* trigonal Ti3Cr3Al2C4 (space group P3m1), Nb replacing Ti (site 3 of 3), with 16.7% niobium: r2SCAN meta-GGA density of states within about 0.4 eV of the Fermi level 0.412 states/eV per atom, spin polarisation near the Fermi level 28.69 %, net spin moment of the cell 10.88 μB, largest spin moment on one atom 2.251 μB
* CoNi2Si6 (space group P-3m1), neutral Co-on-Si antisite (next to 4 Ni), 36-atom cell, from the pure elements: GGA-PBE (remark: doubtful) defect formation energy 0.52 eV
* tetragonal NiPd (space group P4mm), Ag replacing Pd (site 2 of 3), with 8.33% silver: GGA-PBEsol density of states within about 0.4 eV of the Fermi level 1.419 states/eV per atom, net spin moment of the cell 11.05 μB, largest spin moment on one atom 0.735 μB
* (001)-oriented orthorhombic BaF2 surface, 16.0-Å-thick slab: GGA-PBE theoretical smallest direct gap 5.885 eV; vs lab value: bulk BaF2 (fluorite, Fm-3m): smallest direct gap 11.0 eV (single crystal, Γ15-Γ1 interband transition, above exciton peak, reflection spectra)
* β-Si3N4, neutral N vacancy (site 2 of 2), supercell of 28 atoms: GGA-PBE (remark: doubtful) net spin moment of the cell 0.440 μB, largest spin moment on one atom 0.062 μB
* orthorhombic CdZnSSe (space group Pmm2): GGA-PBEsol lattice constant a 4.005 Å, lattice constant b 4.055 Å, lattice constant c 5.792 Å
* (110)-oriented orthorhombic CoNiSi2 surface (space group Pmm2), 8.6-Å-thick slab: DFT-LDA work function 5.03 eV
* trigonal Sn2SiGe3 (space group P3m1), neutral native Ge interstitial, supercell size: 24 atoms, reference: pure elements: SevenNet-l3i5 (machine-learned potential) defect formation energy 2.23 eV
* face-centered cubic Li: GGA-PBEsol density of states within about 0.4 eV of the Fermi level 0.489 states/eV per atom, Drude plasma energy (mean over directions) 6.643 eV, resistivity times mean free path, ρλ (mean over directions) 9.378 10⁻¹⁶ Ω m²; vs lab value: Li (Im-3m): plasma energy 6.4 eV (Drude fit to optical data)
* HfZrO4 (space group P21/m), N substituting for O (site 4 of 4), 12.5% N: PBE0@PBE theoretical widest gap near the Fermi level 2.802 eV, theoretical gap between filled and empty levels 2.448 eV, net spin moment of the cell 1 μB, largest spin moment on one atom 0.220 μB
* monoclinic GeSi2 (space group C2/m), neutral Ge on the Si site (next to 2 Ge and 2 Si), -3% equibiaxial strain in (001) ∥ cubic {311}, supercell size: 36 atoms, μ at the Ge-rich limit: DFT-LDA defect formation energy 0.07 eV
* (010)-oriented orthorhombic TiGeO4 surface (space group Cmmm), 9.6-Å-thick slab: PBE+U electron affinity 6.16 eV